DFT results

Calculations on orthorhombic InGaAl2Bi3As (Pmm2, orthorhombic) with r2SCAN yield a volume of 31.0 Å³/atom.
With r2SCAN+rVV10, we obtain for hexagonal Li2IrF (lithium iridium fluoride) (P63/mmc, hexagonal) a bulk modulus of 134 GPa.
Calculations on HfTi5Sb2 (P-4m2) with r2SCAN yield a formation energy of -0.40 eV/atom.
Calculations on 15R-ZnS (temperature: 300) with HSE06 yield a lattice thermal conductivity along c at 300 K by the Boltzmann equation in HSE06 of 29.64 W/(m K). When ZnS (cubic, F-43m) is measured, the thermal conductivity is 27 W/(m K) (single crystal, undoped).
Calculations on the (211) face of C15 HfMo2 with r2SCAN yield a surface energy of 2.96 J/m2.
Calculations on trigonal Cu2AlRhO4 (copper aluminum rhodium oxide) (P-3m1, trigonal) with r2SCAN+U yield a shear modulus of 60 GPa and a Young's modulus of 161 GPa.
Calculations on trigonal YGeSbO6 (P312, trigonal) with a learned potential, quasi-harmonic to first order, on a structure that the potential relaxed and DFT didn't yield a thermal expansion along c at 300 K by a learned potential of 4.9 10⁻⁶/K.
Calculations on orthorhombic PaNbO5 (protactinium niobium oxide) (Pnma, orthorhombic) with revTPSS yield a density of 6.70 g/cm³.
With r2SCAN, we obtain for tetragonal intermetallic Nb6AuIn (P4/mmm, tetragonal) a magnetic moment of 0.00 μB/atom.
With r2SCAN, we obtain for the (130) face of monoclinic LaNdRhIrO6 (P21, monoclinic) (remark: may be polar) a surface energy of 1.69 J/m2.
Calculations on pyrite-type SnO2 (Pa-3) with r2SCAN+rVV10 yield a magnetic moment of 0.00 μB/atom.
Calculations on rhombohedral intermetallic Cu3ZnGa3 (R3m, rhombohedral) with r2SCAN yield a formation energy of -0.06 eV/atom.
With r2SCAN+rVV10, we obtain for cubic intermetallic AcCu2In (Fm-3m, cubic) a volume of 21.6 Å³/atom.
With r2SCAN, we obtain for tetragonal LaTcO5 (lanthanum technetium oxide) (I41/amd, tetragonal) a density of 4.19 g/cm³, an energy above competing phases of 18 meV/atom and a cohesive energy of 5.79 eV/atom.
With G0W0 from r2SCAN, we obtain for tetragonal NaBa2WO4N (P4mm, tetragonal) a computed least direct gap by G0W0, before the exciton of 3.11 eV.
With r2SCAN, we obtain for cubic Ge3N4 (I-43d, cubic) a bulk modulus of 206 GPa. In the lab, Ge3N4 (Fd-3m) shows a bulk modulus of 295 GPa (powder, high-pressure equation of state).